| Compound | Space group | Case | lab value | Functional | Cell volume per atom [Å³ per atom] |
|---|---|---|---|---|---|
| LaNbN2Br2 | Pmm2, orthorhombic | - | - | PBE+D3(BJ) | 22.6 |
| KLaV2O6 | P4/mmm | - | - | MACE-MPA-0 (machine-learned potential) | 12.0 |
| V5P4Br4 | Cm, monoclinic | biaxial ε_∥ = -1%, (001) plane | - | MACE-MPA-0 (machine-learned potential) | 19.6 |
| B2 CoFe | Pm-3m | - | volume = 11.66 Å³/atom (diffraction) | LDA | 10.6 |
| wurtzite indium mononitride | - | - | volume = 15.39 Å³/atom (diffraction) | PET-OMat-S (machine-learned potential) | 16.1 |
| bismuth sesquioxide | P-3m1, trigonal | - | Bi2O3 (P-421c): volume = 16.88 Å³/atom (diffraction) | MACE-MPA-0 (machine-learned potential) | 15.8 |
| HfTi3Si3Ge | Pm, monoclinic | - | - | PBE | 15.8 |
| LaYAl2S6 | R32, rhombohedral | - | - | PBEsol | 19.5 |
| VPt3SSe7 | P3m1, trigonal | - | - | rev-vdW-DF2 | 20.5 |
| fcc gold | - | - | volume = 16.88 Å³/atom (293 K, diffraction) | EAM (force field) | 17.0 |
| Cu2PbTiO4 | I-4m2 | at 10 GPa | - | PBEsol | 11.8 |
| SiGe3 | P6_3mc, hexagonal | - | - | PET-MAD-S 1.6 (machine-learned potential) | 22.1 |